- tetragonal Ag2ZnGeTe4 (I-42m): DFT-PBEsol lowest q = 0 optical phonon frequency ν_opt (minus sign if imaginary) 33.49 cm-1
- tetragonal FeMnNi (I4mm), on the lattice of FePdNi: DFT-r2SCAN lowest q = 0 optical phonon frequency ν_opt (minus sign if imaginary) 182.2 cm-1
- rhombohedral Ba2Rh2Zn (R-3m), -2.4% biaxial strain in the (0001) plane, other dimensions held: DFT-r2SCAN lowest q = 0 optical phonon frequency ν_opt (minus sign if imaginary) 28.03 cm-1
- trigonal YGa4AlN6 (P3m1): r2SCAN+D3(BJ) lowest q = 0 optical phonon frequency ν_opt (minus sign if imaginary) 31.93 cm-1, one-third of the trace of the high-frequency dielectric tensor 5.658, directionally averaged long-wavelength refractive index 2.379, birefringence (ne − no) -0.070
- GaAl4As5 (I-4): GFN1-xTB (tight binding) lowest q = 0 optical phonon frequency ν_opt (minus sign if imaginary) 79.86 cm-1
- cubic PoO2 (Fm-3m), +3% biaxial strain in the (001) plane: PET-MAD-S 1.6+D3(BJ) (machine-learned potential) lowest q = 0 optical phonon frequency ν_opt (minus sign if imaginary) -122.7 cm-1
- ZnGa3 (P-6m2), on the lattice of ZnAl3: DFT-HSE06 lowest q = 0 optical phonon frequency ν_opt (minus sign if imaginary) -32.27 cm-1
- rhombohedral PtNi3 (R-3m), +1.5% shear strain between [1-100] and [0001]: DFT-PBEsol lowest q = 0 optical phonon frequency ν_opt (minus sign if imaginary) 74.54 cm-1
- SrMgAu2Sn2 (P-3m1), on the lattice of SrMgAu2Ga2: DFT-r2SCAN lowest q = 0 optical phonon frequency ν_opt (minus sign if imaginary) 54.92 cm-1
- tetragonal YTiC (P4/nmm): DFT-PBEsol lowest q = 0 optical phonon frequency ν_opt (minus sign if imaginary) 123.2 cm-1
- MgTaCo2 (P4/mmm), +1.6% biaxial strain in the (001) plane: DFT-r2SCAN lowest q = 0 optical phonon frequency ν_opt (minus sign if imaginary) 146.3 cm-1
- anticotunnite Li2O, +1% uniaxial strain along [010], other dimensions held: DFT-r2SCAN lowest q = 0 optical phonon frequency ν_opt (minus sign if imaginary) 156.2 cm-1, one-third of the trace of the high-frequency dielectric tensor 2.868, directionally averaged long-wavelength refractive index 1.694 [expt.: unstrained Li2O (Fm-3m): electronic permittivity = 2.68 (infrared reflectivity), refractive index = 1.64 (at 590 nm)]
- tetragonal PbSnSe2 (P4/mmm), +1.6% biaxial strain in the (001) plane: DFT-PBEsol lowest q = 0 optical phonon frequency ν_opt (minus sign if imaginary) -50.33 cm-1
- tetragonal NaH2N (P-421m), -1.5% biaxial strain in the (001) plane, other dimensions held: DFT (LDA) lowest q = 0 optical phonon frequency ν_opt (minus sign if imaginary) 163.4 cm-1
- V3Fe (Pm-3n): PET-OMat-S (machine-learned potential) lowest q = 0 optical phonon frequency ν_opt (minus sign if imaginary) 179.9 cm-1
- rhombohedral LaNiCuGa (R3m): DFT-PBEsol lowest q = 0 optical phonon frequency ν_opt (minus sign if imaginary) 85.74 cm-1
- Mg3Hf4Zr2 (P-1): DFT-PBEsol lowest q = 0 optical phonon frequency ν_opt (minus sign if imaginary) 78.93 cm-1
- LaPtNiZn (R3m): DFT-r2SCAN (remark: doubtful: differences from other cells or methods may come from unequal k-meshes, smearings or other settings) lowest q = 0 optical phonon frequency ν_opt (minus sign if imaginary) 75.07 cm-1
- rhombohedral LaNi2Sn (R-3m): DFT-HSE06 lowest q = 0 optical phonon frequency ν_opt (minus sign if imaginary) 73.00 cm-1
- monoclinic NiAl3 (C2/m), +2% uniaxial strain along [100]: vdW-DF2 (remark: doubtful: it relaxed to a cell whose proportions differ from the given one's by over 8%) lowest q = 0 optical phonon frequency ν_opt (minus sign if imaginary) 110.9 cm-1
- trigonal InGaN2 (P3m1): PET-OMAD-S (machine-learned potential) lowest q = 0 optical phonon frequency ν_opt (minus sign if imaginary) 101.0 cm-1
- monoclinic Nb2Mo3 (C2/m): DFT-PBEsol lowest q = 0 optical phonon frequency ν_opt (minus sign if imaginary) 150.8 cm-1
- tetragonal LaRu2Ge2 (I4/mmm), on the lattice of LaCo2Ge2: DFT-PBEsol lowest q = 0 optical phonon frequency ν_opt (minus sign if imaginary) 128.8 cm-1
- monoclinic YGaSe2 (Pm): MACE-MPA-0 (machine-learned potential) lowest q = 0 optical phonon frequency ν_opt (minus sign if imaginary) 62.91 cm-1
- monoclinic PbSnSTe (C2/m): DFT-PBEsol lowest q = 0 optical phonon frequency ν_opt (minus sign if imaginary) 32.23 cm-1
- Li3PSe3S (Cm): rev-vdW-DF2 lowest q = 0 optical phonon frequency ν_opt (minus sign if imaginary) 53.70 cm-1
- monoclinic In2GaAsPSb (Cm), +2.25% shear strain between [100] and [010]: PET-MAD-S 1.6 (machine-learned potential) lowest q = 0 optical phonon frequency ν_opt (minus sign if imaginary) 54.43 cm-1
- trigonal CsZnBiF6 (P312): DFT-HSE06 lowest q = 0 optical phonon frequency ν_opt (minus sign if imaginary) -38.24 cm-1
- cubic TaMoNiAl (F-43m): DFT-r2SCAN lowest q = 0 optical phonon frequency ν_opt (minus sign if imaginary) 170.0 cm-1
- tetragonal LaAu2Zn2B (P4/mmm): MACE-MPA-0 (machine-learned potential) lowest q = 0 optical phonon frequency ν_opt (minus sign if imaginary) -49.72 cm-1
- trigonal Ga2AlPSb2 (P3m1), +2% biaxial strain in the (10-10) plane, other dimensions held: DFT-r2SCAN lowest q = 0 optical phonon frequency ν_opt (minus sign if imaginary) 49.36 cm-1
- Hf2TiS6 (P-3m1): HSE06+D3(BJ) lowest q = 0 optical phonon frequency ν_opt (minus sign if imaginary) 25.93 cm-1